* MnZnCl4 [C2/m], 2D form, 2-layer-thick film: r²SCAN+rVV10 net magnetic moment 0.83 μB per atom
* TlGaSeTe [P4/mbm], (100) surface, 12.7 Å film: HSE06@PBE ionization potential 5.79 eV
* GaGeTe, neutral Te vacancy defect (VTe) in a sheet, supercell size: 24 atoms, reference: pure elements: DFT (LDA) (remark: doubtful: it includes the strain energy of another functional's geometry) formation energy 2.59 eV
* ordered PtAl0.25Ga1.75 [P-43m], Si atom occupying a Ga lattice site (SiGa) (site 2 of 3), site fraction 1/28: DFT-r2SCAN lattice constant a 5.923 Å, mean distance from the doped site to its 4 nearest neighbours 2.474 Å, change in volume per atom -0.344 %
* (1 1 1)-oriented RhAl3 surface [Pm-3m], slab thickness = 8.9 Å: WC theoretical band gap 0.00 eV
* SnSiO4 [Cmmm], (010) surface, 6.4 Å film: DFT (LDA) theoretical band gap 1.52 eV
* MoSSe [Cm], 2D form, 1-layer-thick film: HSE06@PBE theoretical smallest direct gap 2.005 eV
* ordered Ga0.2Al0.8As [Cm], Si atom occupying an As lattice site (SiAs) (next to 3 Al and 1 Ga), site fraction 1/15: DFT-PBEsol substitution energy 1.86 eV
* SrLa2P2Cl2 [Cc], neutral La vacancy defect (VLa) (site 2 of 2), 28-atom simulation cell: DFT-PBEsol mean outward shift of the defect site's first shell of neighbours 0.025 Å, largest shift of a host atom 0.914 Å
* (11-20)-oriented anti-CdCl2-type Y2C surface, slab thickness = 10.7 Å: DFT-PBEsol surface energy 1.38 J/m²
* Sn3SiGe5C9 [P31m]: DFT-PBEsol density 6.028 g/cm³, mean distance to the nearest neighbour 1.984 Å, lattice constant a 5.766 Å, lattice constant c 8.185 Å, mean distance from Si to its 4 nearest neighbours 1.933 Å, mean distance from Ge to its 4 nearest neighbours 2.021 Å
* ordered In0.5Ga0.5S0.25Se0.75 [Cm], 2D form, 1-layer-thick film: PBE+D3(BJ) (remark: doubtful) ionization potential 5.98 eV
* ordered Al0.5In0.25Ga0.25Te0.25Se0.75 [Cm]: PBE+D3(BJ) lattice constant a 16.64 Å, lattice constant b 3.889 Å, lattice constant c 6.748 Å, density 4.619 g/cm³, mean distance to the nearest neighbour 2.497 Å, β of the conventional cell 96.70 °
* ZrSiO4 [Cmmm]: r²SCAN+rVV10 theoretical band gap 1.91 eV [experimental value: ZrSiO4 (I41/amd): band gap 7.1 eV (estimate from synchrotron-excited luminescence spectra)]
* wulfenite (PbMoO4) [I41/a], (0 0 1) facet, slab thickness = 6.0 Å: DFT-PBE (remark: doubtful: it includes the strain energy of another functional's geometry) surface energy 0.27 J/m²
* (11-20)-oriented wurtzite InSb surface, slab thickness = 4.7 Å: PW91 (remark: doubtful: it includes the strain energy of another functional's geometry) surface energy 0.31 J/m²
* (11-20)-oriented SrSi2 surface [P-3m1], slab thickness = 9.9 Å: DFT-PBEsol surface energy 0.72 J/m²
* (1 1 1)-oriented L12 Ni3Fe surface [Pm-3m], slab thickness = 8.2 Å: DFT-PBE density of states within about 0.2 eV of the Fermi level 0.843 states/eV per atom, spin polarisation near the Fermi level -69.33 %, largest spin moment on one atom 2.970 μB
* MgGePb2N4 [I-4], Ag atom occupying a Ge lattice site (AgGe), site fraction 1/4: DFT-PBEsol substitution energy 3.48 eV
* (10-10)-oriented Ca3Ag3P2As surface [P-62m], slab thickness = 18.1 Å: PBEsol+D3(BJ) (remark: doubtful: it includes the strain energy of another functional's geometry) surface energy 1.57 J/m²
* ordered MoSe0.5STe0.5, 2D form: DFT-PBEsol (remark: doubtful) ionization potential 5.09 eV
* Rb3TaO8 [I-42m]: MACE-MPA-0 (machine-learned potential) formation energy -1.61 eV per atom
* ordered SnTe0.75S0.25 [Pm-3m]: DFT-r2SCAN formation energy -0.23 eV per atom
* (10-10)-oriented dhcp Co surface, slab thickness = 8.6 Å: DFT-PBE net magnetic moment 1.70 μB per atom
* ZrTiO4 [I-4m2], (100) surface, 7.8 Å film: DFT-PBE electron affinity 3.87 eV
* Mg4In8SbAs3 [Cm]: DFT-PBEsol mean distance from Sb to its 7 nearest neighbours 3.004 Å, mean distance from As to its 7 nearest neighbours 2.848 Å
* Sc2AlN3 [Immm], Pb atom occupying a Sc lattice site (PbSc), site fraction 1/10: DFT-PBEsol lattice constant a 3.068 Å, lattice constant b 4.447 Å, lattice constant c 9.232 Å, mean distance from the doped site to its 6 nearest neighbours 2.270 Å, change in volume per atom 1.700 %
* GeSb2Se4, 2D form: r²SCAN+rVV10 (remark: doubtful) electron affinity 4.70 eV
* SnGeSe4 [P2/m]: vdW-DF-cx volume 25.1 Å³ per atom
* SnGe [R-3m], (0001) surface, 14.1 Å film, hydrogen-capped: DFT-PBE work function 4.52 eV
* TlSbPBr [R3m], neutral Sb vacancy defect (VSb), supercell size: 28 atoms, reference: pure elements: DFT-PBEsol formation energy 1.57 eV
* KInS2 [R-3m], (11-20) surface, 5.9 Å film: DFT-PBE electron affinity 2.91 eV